Formula, Symmetry, Case, Method, Remark, Result, lab value
tin silicide (Sn3Si5), Pmm2, "point defect Si_Sn× (site 1 of 3), 32-atom supercell", HSE06, -, calculated width of the largest electronic gap close to EF 0.416 eV; calculated E_LUMO − E_HOMO 0.416 eV, -
Mg3Sc4Hf, P4/mmm, "(110) surface, 11.4 Å film", PET-MAD-S 1.6 (machine-learned potential), -, E_surf 1.2 J/m2, -
strontium gold arsenide (SrAuAs), P6_3/mmc, "point defect Cu_i×, 24-atom supercell, referenced to the pure elements", r2SCAN+D4, -, energy of formation 2.3 eV, -
In2 S2 Se1, R-3m, "two-dimensional structure, 1L", r2SCAN+D3(BJ), -, directional harmonic mean hole mass ⟨1/mh*⟩⁻¹ 0.522 m0, -
Ta2Ti3NbMo10, Amm2, -, HSE06, -, calculated Eg 0.0 eV, -
Hf2 S4 Se2 Ta1, C2/m, "two-dimensional structure, thickness of 3 layers", LDA, -, WF 5.5 eV, -
Ag3PS4, Pmn21, "Sn substituting for Ag (site 1 of 2), 1 in 12", r2SCAN, -, calculated width of the largest electronic gap close to EF 0.878 eV; calculated E_LUMO − E_HOMO 0.000 eV, "undoped Ag3PS4 (Pmn21): band gap = 2.43 eV (powder, diffuse reflectance)"
C1 Ge6 Si5, Pmm2, "point defect In_Si (site 2 of 5), 1 in every 20 substituted", SevenNet-l3i5 (machine-learned potential), -, energy of substitution -0.1 eV, -
Y-Ru-Al compound Y3Ru2Al9, Immm, -, rev-vdW-DF2, -, average DOS within approximately ±0.4 eV of the Fermi level 0.411 states/eV per atom, -
hafnium tantalum silicide (HfTa2Si2), P4/mbm, "point defect V_Si×, 40-atom supercell, referenced to the pure elements", HSE06, doubtful: it includes the strain energy of another functional's geometry, energy of formation 2.8 eV, -
potassium lanthanum fluoride (K3LaF6), C2/m, "point defect Gd_La, 1 in every 4 substituted", PBEsol, -, cell length a 11.36 Å; b lattice parameter 6.618 Å; c-axis lattice parameter 6.494 Å; average distance from the dopant site to its 6 nearest neighbors 2.214 Å; change in average atomic volume -1.359 %, -
Fe4Rh5Zn, P4/mmm, -, PBEsol, -, average DOS within approximately ±0.2 eV of the Fermi level 0.723 states/eV per atom; spin polarization near EF -62.85 %; VRH shear modulus G 92.95 GPa; isotropic Young's modulus in the Voigt–Reuss–Hill (VRH) scheme 244.7 GPa; c11 297.9 GPa; c12 186.4 GPa, -
Pt1 S7 Sn1 Te1 V2, Cm, -, SevenNet-0 (machine-learned potential), -, transverse elastic wave velocity in the polycrystal 1.737 km/s; ΘD (elastic) 209.3 K, -
Ag2BrCl3, Pm, -, r2SCAN+D3(BJ), -, cell volume per atom 25 Å³ per atom, -
francium tantalum chloride (Fr2TaCl6), Fm-3m, -, r2SCAN+SOC, -, cell volume per atom 33 Å³ per atom, -
As4 S3 Si1 Y8, R-3m, "point defect Sb_As (site 1 of 2), 1 in every 8 substituted", r2SCAN, -, energy of substitution 1.2 eV, -
SrCrO4, I41/a, "(001) surface, 6.1 Å film", HSE06, -, average nearest-neighbor distance 1.773 Å; slab thickness between the outermost nuclei 4.930 Å; minimum atomic pair distance r_min 1.610 Å, -
Ta-Nb-Co-Al compound TaNbCo4Al2, P4/mmm, -, PBEsol, -, mixing energy relative to NbCo2Al and TaCo2Al in the Fm-3m structure -0.272 meV per atom, -
Sc-Au-Zn-Al compound ScAuZnAl, F-43m, "(1 1 0) surface, 4.5 Å slab", HSE06, doubtful: it includes the strain energy of another functional's geometry, E_surf 1.2 J/m2, -
Mg-Zr-Ir-Al compound MgZrIrAl, F-43m, "(1 1 0) surface, 11.3 Å slab", vdW-DF-cx, -, WF 3.3 eV, -
titanium iridium germanide (Ti2IrGe2), C2/m, "point defect As_Ge (4-fold site), 1 in every 12 substituted", r2SCAN, -, energy of substitution 0.1 eV, -
Ir-Co-Ni compound IrCo2Ni, -, "(11-20)-oriented film, thickness of about 8 Å, with substitution of the outermost Co by Ru", r2SCAN, doubtful: this method may have relaxed the cell to another structure than the given one, WF 4.6 eV, -
H1 Po1 Rb3, R-3m, "point defect Rb_i×, 35-atom supercell", DSH, doubtful, total magnetization of the cell 1 Bohr magnetons, -
Ga4 In4 S1 Se7, Cm, "point defect S_In× (site 3 of 4), 48-atom supercell, referenced to the pure elements", r2SCAN+D3(BJ), -, energy of formation 2.4 eV, -